La3Y3In3Mg2Al [Imm2, orthorhombic] was studied in DFT (PBEsol) (remark: without LO-TO splitting), where its highest phonon wavenumber at q = 0 (without LO–TO splitting) equals 224 cm-1. Within PET-OMat-S (machine-learned potential), LaPtPdIn [R3m, rhombohedral] is found to have a K0 of 84 GPa. Within SevenNet-l3i5 (machine-learned potential), ordered Mg0.5Zn0.5Zr2 [P4/mmm, tetragonal] is found to have a c44 of 43.43 GPa, a νH of 0.358, a longitudinal acoustic velocity (polycrystalline average) of 4.348 km/s, a transverse elastic wave velocity in the polycrystal of 2.042 km/s and an elastic-constant Debye temperature TD of 245.0 K. Within PBE0, Ta2O5 [Pmmn, orthorhombic] (pressure: 5 GPa) is found to have a calculated Eg of 4.39 eV. In experiments on Ta2O5 (phase not stated) at ambient pressure, the band gap is 4.2 eV (300 K). Within r2SCAN meta-GGA, YScPd2Ga2 [P-3m1, trigonal] is found to have an atomic volume of 18.6 Å³ per atom. Within DFT-LDA, CaPbO2S [P4mm] (remark: doubtful: it includes the strain energy of another functional's geometry) is found to have an E_form of -1.74 eV per atom. SrRu2O6 [P-31m, trigonal] (under biaxial strain of +1.6% in the (10-10) plane, other dimensions fixed) was studied in GAM, where its lowest optical phonon frequency at Γ (imaginary shown as negative) equals 104.2 cm-1. Mg6La4LiAg [Fmm2] was studied in DFT (PBEsol), where its atomic volume equals 26.2 Å³ per atom. Within evGW@r²SCAN, GaS [R-3m, rhombohedral] (uniaxial strain ∥ [0001]: -1%) is found to have a calculated minimum direct energy gap of 3.200 eV. In experiments on GaS (3-layer polytype, R-3m), the band gap is 2.55 eV (film, room-temperature photoluminescence). CsZnSb [P63/mmc] was studied in r2SCAN meta-GGA, where its atomic volume equals 36.6 Å³ per atom. Within r2SCAN meta-GGA, Fe3Ge [Pm-3m, cubic] (under biaxial strain of +1.6% in the (001) plane) is found to have a density of 8.016 g/cm³, a mean NN distance of 2.585 angstrom, a shortest Fe nearest-neighbour distance of 2.585 angstrom, a longest Fe–neighbour distance in the first coordination sphere of 2.634 angstrom and a strain along the (001) plane normal of -2.171 %. Within r²SCAN+SOC, TaAuPtPd [I-4m2, tetragonal] is found to have a density of states within about 0.2 eV of the Fermi energy of 0.735 states/eV per atom and a mean magnitude of the group velocity on the Fermi surface of 2.675 10⁵ m/s.